Within DFT-r2SCAN, Ta2NbN3 in R32 (+1.6% biaxial strain in the (10-10) plane, other dimensions held) (remark: without LO-TO splitting) is found to have a highest zone-center phonon frequency of 566 cm-1.
Y3Al2InN6 in P31m, trigonal was studied in DFT-PBEsol (remark: without LO-TO splitting), where its highest zone-center phonon frequency equals 682 cm-1.
Within PET-OMat-S (machine-learned potential), AgCrS2 in R3m (+1% biaxial strain in the (0001) plane) (remark: without LO-TO splitting) is found to have a highest zone-center phonon frequency of 362 cm-1.
Within DFT-r2SCAN, α-lithium metaaluminate (uniaxial strain ε = -1% along [0001]) (remark: without LO-TO splitting) is found to have a highest zone-center phonon frequency of 734 cm-1.
Within DFT-PBE, K2PbAs2 in Ibam, orthorhombic (using the K2GeAs2 cell parameters) (remark: without LO-TO splitting) is found to have a highest zone-center phonon frequency of 207 cm-1.
Within SevenNet-l3i5+D3(BJ) (machine-learned potential), Al3NP2 in P3m1 (-3% biaxial strain in the (0001) plane) (remark: without LO-TO splitting) is found to have a highest zone-center phonon frequency of 626 cm-1.
KAuSeO6 in P312, trigonal was studied in SevenNet-0 (machine-learned potential) (remark: without LO-TO splitting), where its highest zone-center phonon frequency equals 629 cm-1.
ordered Hg0.5Zn0.5S0.5Se0.5 in R3m, rhombohedral (at 4 GPa) was studied in SevenNet-l3i5+D3(BJ) (machine-learned potential) (remark: without LO-TO splitting), where its highest zone-center phonon frequency equals 300 cm-1.
Within SevenNet-l3i5 (machine-learned potential), Ca3Hg2 in P4/mbm, tetragonal (remark: without LO-TO splitting) is found to have a highest zone-center phonon frequency of 165 cm-1.
ordered SnS1.25Se0.75 in Pm, monoclinic (50% unlike-species pairs, Pm ordering) was studied in MACE-MPA-0+D3(BJ) (machine-learned potential) (remark: without LO-TO splitting), where its highest zone-center phonon frequency equals 321 cm-1.
Within DFT-PBE, zincblende gallium bismuthide (remark: without LO-TO splitting) is found to have a highest zone-center phonon frequency of 178 cm-1.
SiC2 (silicon dicarbide) in P-3m1, trigonal ((0001) plane strained biaxially by -0.5%) was studied in PET-OMAD-S (machine-learned potential) (remark: without LO-TO splitting), where its highest zone-center phonon frequency equals 1150 cm-1.
Within DFT (LDA), AuZnGa in F-43m, cubic (remark: without LO-TO splitting) is found to have a highest zone-center phonon frequency of 168 cm-1.
Within DFT-PBE, TiGe3O8 in C2/m, monoclinic (using the TiSi3O8 cell parameters) (remark: without LO-TO splitting) is found to have a highest zone-center phonon frequency of 936 cm-1.
hexagonal iron monotelluride in P6_3/mmc, hexagonal was studied in DFT-PBE (remark: without LO-TO splitting), where its highest zone-center phonon frequency equals 185 cm-1.
Within PET-OMat-S (machine-learned potential), MnVP2 in P-3m1, trigonal (remark: without LO-TO splitting) is found to have a highest zone-center phonon frequency of 383 cm-1.
Within PET-OMat-S+D3(BJ) (machine-learned potential), HfPtSi in Pnma, orthorhombic ((001) plane strained biaxially by +1%) (remark: without LO-TO splitting) is found to have a highest zone-center phonon frequency of 388 cm-1.
ordered Ta0.5Nb0.5P in Imm2, orthorhombic was studied in DFT-PBEsol (remark: without LO-TO splitting), where its highest zone-center phonon frequency equals 404 cm-1.
InTaO4 in P-4m2 was studied in DFT-PBEsol (remark: without LO-TO splitting), where its highest zone-center phonon frequency equals 677 cm-1. As measured, InTaO4 (P2/c) has a highest zone-centre phonon of 829 cm⁻¹ (powder, Raman scattering).
Within MACE-MPA-0 (machine-learned potential), ordered Sn0.4Si0.6C in Cm, monoclinic (remark: without LO-TO splitting) is found to have a highest zone-center phonon frequency of 748 cm-1.
NiPd in Pm-3m, cubic was studied in DFT (LDA) (remark: doubtful; without LO-TO splitting), where its highest zone-center phonon frequency equals 240 cm-1.
Within DFT-PBE, ZrSiC2 in R3m, rhombohedral ((0001) plane strained biaxially by +4.5%) (remark: without LO-TO splitting) is found to have a highest zone-center phonon frequency of 729 cm-1.
Na2MnCoAs2 in P-4m2 was studied in PET-OMat-S (machine-learned potential) (remark: without LO-TO splitting), where its highest zone-center phonon frequency equals 263 cm-1.
Al4BiAs2Sb in R3m, rhombohedral was studied in MACE-MPA-0 (machine-learned potential) (remark: without LO-TO splitting), where its highest zone-center phonon frequency equals 339 cm-1.